DFT results

Task: estimate the DFT (PBE) result for GaAl$_{3}$N$_{4}$ in Pmc2$_{1}$, No. 26.
Answer: a-axis lattice constant 3.150 Å, b 10.91 Å and c 5.082 Å

Task: estimate the PET-MAD-S 1.6 (machine-learned potential) result for Ag substituting for Au in Au in Im-3m (1 in 32).
Answer: substitutional energy -0.04 eV

Q: What does PBEsol+D3 give for Mg$_{3}$ZnCd$_{2}$Te$_{6}$ (010) in Cm, No. 8 (thickness t = 13.6 Å)?
A: The electron affinity is 3.58 eV.

Task: estimate the DFT (PBE) result for Ti$_{4}$O$_{5}$ (100) in I4/m, No. 87 (thickness t = 6.6 Å).
Answer: work function φ 2.34 eV

Q: What does DFT (r2SCAN) give for BiCl2F in P4/mmm (remark: doubtful: the cell and its end members may not have kept one structure)?
A: The ΔE$_{mix}$ vs. Pm$\bar{3}$m BiF$_{3}$ and Pm$\bar{3}$m BiCl$_{3}$ is -5.512 meV per atom.

Task: estimate the DFT (PBE) result for InLiO (110) in P4/mmm, No. 123 (thickness t = 10.4 Å) (remark: doubtful: it includes the strain energy of another functional's geometry).
Answer: surface formation energy 0.26 J m⁻²

Task: estimate the DFT (PBEsol) result for In$_{3}$Al$_{2}$As$_{4}$Sb (010) in Cm, No. 8 (thickness t = 8.5 Å).
Answer: ⟨d$_{NN}$⟩ 2.539 Å, separation of the film's two opposite outermost atomic planes 7.143 Å and shortest nearest-neighbor distance 2.439 Å

Task: estimate the PBE+D3(BJ) result for Na2InAgH4O4 in I-42m (remark: doubtful: it includes the strain energy of another functional's geometry).
Answer: formation enthalpy -0.96 eV atom⁻¹

Q: What does SevenNet-l3i5 (machine-learned potential) give for α-tungsten carbide (11$\bar{2}$0) (thickness t = 10.2 Å)?
A: The surface formation energy is 4.89 J m⁻².
As measured, WC (P-6m2) has a mean surface energy of 2.8 J/m².

Task: estimate the PBE+D3 result for In$_{2}$AlAs$_{2}$Sb (100) in Imm2, No. 44 (thickness t = 6.5 Å).
Answer: ionization potential (IP) 4.86 eV

Q: What does DFT (PBEsol) give for beta-strontium disilicide (110) (thickness t = 7.8 Å)?
A: The work function φ is 3.35 eV.

Q: What does DFT (PBEsol) give for Cs$_{2}$CdSeSO$_{6}$ in R3m, No. 160?
A: The formation enthalpy is -1.48 eV atom⁻¹.

Q: What does DFT (r2SCAN) give for Hf$_{2}$CO (10$\bar{1}$0) in R$\bar{3}$m, No. 166 (thickness t = 3.7 Å)?
A: The work function φ is 3.87 eV.

Q: What does AM05 give for hexagonal antiperovskite Ba$_{3}$NBi (10$\bar{1}$0) (thickness t = 20.2 Å)?
A: The electron affinity is 1.71 eV.

Task: estimate the DFT (PBE) result for Ca$_{3}$ZnO$_{4}$ in P$\bar{4}$3m, No. 215 (remark: doubtful).
Answer: hole eff. mass (directional harmonic avg.) 8.225 m0

Q: What does rev-vdW-DF2 give for HfN in P63/mmc (remark: doubtful)?
A: The Fermi velocity averaged over the Fermi surface is 4.992 10⁵ m/s.

Q: What does DFT (LDA) give for MgZnO$_{2}$ (110) in P4/mmm, No. 123 (thickness t = 8.4 Å)?
A: The electron affinity is 3.39 eV.

Task: estimate the DFT (LDA) result for Al2InGa9Se3S9 in P31m (remark: doubtful: it includes the strain energy of another functional's geometry).
Answer: formation enthalpy -0.73 eV atom⁻¹

Task: estimate the DFT (r2SCAN) result for WMo$_{3}$ in P4/mmm, No. 123 (ε$_{biaxial}$ = +1.5%, strain plane (001)).
Answer: DOS within ~0.4 eV of E$_{F}$ 0.536 states/eV per atom

Q: What does DFT (PBE) give for Tl4Al4P4Sb3As in P3m1?
A: The formation enthalpy is 0.00 eV atom⁻¹.

Q: What does HSE06@PBE give for BeZnO$_{2}$ (11$\bar{2}$0) in P3m1, No. 156 (thickness t = 4.5 Å)?
A: The ionization potential (IP) is 7.61 eV.

Q: What does DFT (PBE) give for a neutral oxygen-site vacancy (site 2 of 6) in TaNb$_{2}$BiO$_{10}$ in Amm2, No. 38 (pure-element reservoirs, 28-atom supercell)?
A: The energy of formation is -0.89 eV.

Q: What does DFT (LDA) give for rutile-type silicon dioxide (100) (thickness t = 8.5 Å)?
A: The ionization potential (IP) is 9.13 eV.
Measurements on SiO2 (amorphous) find an ionisation energy of 9.4 eV.

Task: estimate the DFT (PBE) result for PdAu (110) in Pm$\bar{3}$m, No. 221 (thickness t = 11.4 Å).
Answer: work function φ 5.29 eV

Q: What does MACE-MPA-0 (machine-learned potential) give for Ba$_{2}$NaAgCu$_{2}$O$_{4}$ in P$\bar{1}$, No. 2 (remark: doubtful: the cell and its end members may not have kept one structure)?
A: The ΔE$_{mix}$ vs. C2/c BaAgCuO$_{2}$ and C2/c BaNaCuO$_{2}$ is -20.14 meV per atom.

Task: estimate the hybrid DFT (HSE06) result for SnPb$_{2}$SeTe$_{2}$ (10$\bar{1}$0) in P$\bar{3}$m1, No. 164 (thickness t = 11.5 Å).
Answer: electron affinity 3.96 eV

Q: What does DFT (PBE) give for TiV$_{3}$O$_{8}$ in P2/m, No. 10?
A: The DOS within ~0.4 eV of E$_{F}$ is 0.460 states/eV per atom, the spin polarization around the Fermi energy is 89.51 % and the maximum local spin moment is 0.945 μB.

Q: What does hybrid DFT (HSE06) give for stannic oxide (0001) in P3$_{2}$21, No. 154 (thickness t = 6.3 Å)?
A: The computed E$_{g}$^dir is 2.937 eV.
In the lab, bulk SnO2 (P42/mnm) shows a band gap of 3.5 eV (approximate).

Task: estimate the MACE-MPA-0 (machine-learned potential) result for HfZrNb2W2 in Pmma.
Answer: formation enthalpy -0.07 eV atom⁻¹

Task: estimate the DFT (PBEsol) result for natisite-type lithium titanium silicate.
Answer: a-axis lattice constant 6.434 Å and c 4.389 Å
As measured, it has a = 6.438, c = 4.4 Å (X-ray powder diffraction).

Task: estimate the DFT (r2SCAN) result for neutral carbon in an interstitial position in hexagonal close-packed ruthenium metal (pure-element reservoirs, 36-atom supercell) (remark: doubtful).
Answer: energy of formation 1.87 eV

Q: What does DFT (PBEsol) give for Sc$_{2}$FeCoO$_{6}$ in R3, No. 146?
A: The net magnetic moment μ is 0.50 μ_B/atom.